Calculated properties

In the lab, FeAl (Pm-3m) shows a formation enthalpy of -50 kJ/mol (thermochemical measurement). RPA@PBEsol gives FeAl (iron monoaluminide) in #62 (remark: doubtful: it includes the strain energy of another functional's geometry) an enthalpy of formation of -0.2 eV atom⁻¹. AM05 predicts that Ca6In2O in #225 (remark: doubtful: it includes the strain energy of another functional's geometry) has an enthalpy of formation of -0.9 eV atom⁻¹. PET-MAD-S 1.6 (machine-learned potential) predicts that GeNb2C2Sn in #119 (remark: doubtful: it relaxed to a cell whose proportions differ from the given one's by over 8%) has an enthalpy of formation of 0.5 eV atom⁻¹. AM05 gives MgAsF5 in #71 an enthalpy of formation of -2.6 eV atom⁻¹. SCAN+rVV10 gives MgNbPt2 in #123 an enthalpy of formation of -1.0 eV atom⁻¹. r2SCAN gives Ba2Na3Se2Te2 in I4/mmm an enthalpy of formation of -1.3 eV atom⁻¹. LDA gives Ga6SeTe8 in P3m1 (remark: doubtful: it includes the strain energy of another functional's geometry) an enthalpy of formation of -0.2 eV atom⁻¹. LDA predicts that KRuF6 (potassium hexafluororuthenate(V)) in #148 has an enthalpy of formation of -2.3 eV atom⁻¹. r2SCAN+rVV10 gives Ni4AgCu in #38 (remark: doubtful: it includes the strain energy of another functional's geometry) an enthalpy of formation of 0.2 eV atom⁻¹. rev-vdW-DF2 gives ZrSn3SSe7 in Cm an enthalpy of formation of -0.6 eV atom⁻¹. r2SCAN+D3(BJ) gives CsTlSnF6 in #149 (remark: doubtful: it includes the strain energy of another functional's geometry) an enthalpy of formation of -2.7 eV atom⁻¹. PBEsol predicts that W2MoCrN4 in #189 has an enthalpy of formation of -0.5 eV atom⁻¹. PBEsol gives Al5NAs3Sb in #8 an enthalpy of formation of -0.3 eV atom⁻¹. r2SCAN+D3(BJ) gives SnPt3S8 in #12 (remark: doubtful: the reference from which the result counts may be unsound) an enthalpy of formation of -0.5 eV atom⁻¹. LDA predicts that Cd2Mg4Se3Te3 in #156 (remark: doubtful: it includes the strain energy of another functional's geometry) has an enthalpy of formation of -0.8 eV atom⁻¹. LDA gives La3Al15Ge5O37 in #9 (remark: doubtful: it includes the strain energy of another functional's geometry) an enthalpy of formation of -3.1 eV atom⁻¹.